According to r2SCAN+rVV10, Ag2GeTe3 (Imm2) has a computed VBM–CBM gap of 0.0 eV. Experimentally, Ag2GeTe3 (phase not stated) has a band gap of 0.25 eV (electrical).
At the r2SCAN meta-GGA level, YO (Fm-3m) shows a computed VBM–CBM gap of 0.0 eV.
According to HSE06 hybrid DFT, Ga2 O6 Sr3 (#146) has a computed VBM–CBM gap of 4.5 eV.
At the HSE06 hybrid DFT level, Ca1 Mo1 O6 Sr2 (#14) shows a computed VBM–CBM gap of 3.8 eV. In the lab, Ca1 Mo1 O6 Sr2 (P21/c) shows a band gap of 2.7 eV (powder, diffuse reflectance).
According to HSE06 hybrid DFT, Bi3 Lu1 O6 (#148) has a computed VBM–CBM gap of 3.5 eV.
At the an optimally tuned hybrid with spin-orbit coupling level, chalcopyrite-type ZnSnP2 shows a computed VBM–CBM gap of 1.6 eV. In the lab, ZnSnP2 (I-42d) shows a band gap of 1.62 eV.
According to r2SCAN meta-GGA, B4 Nb1 Ti2 (#71) has a computed VBM–CBM gap of 0.0 eV.
According to HSE06 hybrid DFT, orthorhombic Ba2SiO4 has a computed VBM–CBM gap of 6.4 eV.
At the HSE06 hybrid DFT level, BaCdS2 (Pnma) shows a computed VBM–CBM gap of 2.6 eV.
According to r2SCAN meta-GGA, Li2Pd5P3 (Cmc21) has a computed VBM–CBM gap of 0.0 eV.
According to r2SCAN meta-GGA, tetragonal BaO2 has a computed VBM–CBM gap of 2.7 eV.
At the r2SCAN meta-GGA level, ordered Cd0.2Zn0.8S (#156) shows a computed VBM–CBM gap of 2.0 eV. Experimentally, Cd0.2Zn0.8S (alloy, F-43m) has a band gap of 3.25 eV (film, 190 nm, optical absorption).
At the an optimally tuned hybrid with spin-orbit coupling level, As2 Mg2 Zn1 (#156) shows a computed VBM–CBM gap of 1.2 eV.
According to r2SCAN meta-GGA, rock salt ZrN has a computed VBM–CBM gap of 0.0 eV. In experiments on it, the band gap is 0 eV (a metal, no gap).
According to r2SCAN+rVV10, Cu3 Ge1 Te4 (#121) has a computed VBM–CBM gap of 0.0 eV.
According to DD-RSH-CAM with spin-orbit coupling, O12 Sc6 Se1 (#148) has a computed VBM–CBM gap of 5.8 eV.